Simulation summary

1. Zn<sub>7</sub>CdS<sub>8</sub> (P3m1), shear strain of +5.4% between the [0001] and [1-100] directions: GGA-PBE (remark: without LO-TO splitting) highest-frequency Γ mode without LO–TO splitting 329 cm-1
2. InB<sub>2</sub>N<sub>3</sub> (P3m1): PET-OMat-S (machine-learned potential) (remark: without LO-TO splitting) highest-frequency Γ mode without LO–TO splitting 1228 cm-1
3. Ti2MnFe (P4/mmm), +2.25% biaxial strain in the (001) plane, other dimensions held: GGA-PBE (remark: without LO-TO splitting) highest-frequency Γ mode without LO–TO splitting 330 cm-1
4. PbLi<sub>2</sub>NAs (P4/mmm): optB88-vdW (remark: without LO-TO splitting) highest-frequency Γ mode without LO–TO splitting 528 cm-1
5. ScRuNi₂O₆ (scandium ruthenium nickel oxide) (R3): PET-OMat-S (machine-learned potential) (remark: not the ground state; without LO-TO splitting) highest-frequency Γ mode without LO–TO splitting 691 cm-1
6. Ni<sub>2</sub>CoPtSi<sub>8</sub> (Cm): SevenNet-0 (machine-learned potential) (remark: without LO-TO splitting) highest-frequency Γ mode without LO–TO splitting 357 cm-1
7. alpha-CdP<sub>2</sub>: GGA-PBE (remark: without LO-TO splitting) highest-frequency Γ mode without LO–TO splitting 447 cm-1 [experiment: CdP2 (P43212): highest zone-centre phonon = 465.7 cm⁻¹ (single crystal, infrared reflectance)]
8. HfTi<sub>2</sub>CN<sub>2</sub> (P3m1): PET-OMAD-S (machine-learned potential) (remark: without LO-TO splitting) highest-frequency Γ mode without LO–TO splitting 652 cm-1
9. alpha-Li<sub>3</sub>N, uniaxial ε_[0001] = +1%, ε<sub>⊥</sub> = 0: GGA-PBEsol (remark: without LO-TO splitting) highest-frequency Γ mode without LO–TO splitting 654 cm-1
10. pyrite-type PtP<sub>2</sub>, biaxial ε<sub>∥</sub> = +3%, (001) plane: GGA-PBEsol (remark: without LO-TO splitting) highest-frequency Γ mode without LO–TO splitting 468 cm-1
11. NbAlC<sub>2</sub> (R-3m): MACE-MPA-0 (machine-learned potential) (remark: without LO-TO splitting) highest-frequency Γ mode without LO–TO splitting 638 cm-1
12. InY<sub>2</sub>N<sub>3</sub> (Immm): PET-MAD-S 1.6 (machine-learned potential) (remark: without LO-TO splitting) highest-frequency Γ mode without LO–TO splitting 512 cm-1